Calculated properties

Within PBEsol0, Hf$_{3}$SSe$_{5}$ (#156) is found to have a calculated widest gap near the Fermi level of 1.753 eV and a calculated gap between filled and empty levels of 1.753 eV.
O substituting for N (next to 3 In and 3 Sc) in InScAlN3 (P3m1) (16.7% O) was studied in DFT (r2SCAN), where its calculated widest gap near the Fermi level equals 0.203 eV.
Within DFT (r2SCAN), an oxygen-for-nitrogen substitution (ON) (site 3 of 6) in Sc$_{3}$YAl$_{2}$N$_{6}$ (#25) (with 8.33% oxygen) is found to have a calculated widest gap near the Fermi level of 1.033 eV and a calculated gap between filled and empty levels of 0.000 eV.
Experiment gives PbSb2O6 (P-31m) a band gap of 3.54 eV (powder, UV-vis diffuse reflectance). rosiaite-type lead metaantimonate was studied in DFT (r2SCAN), where its calculated widest gap near the Fermi level equals 2.534 eV and its calculated gap between filled and empty levels equals 2.534 eV.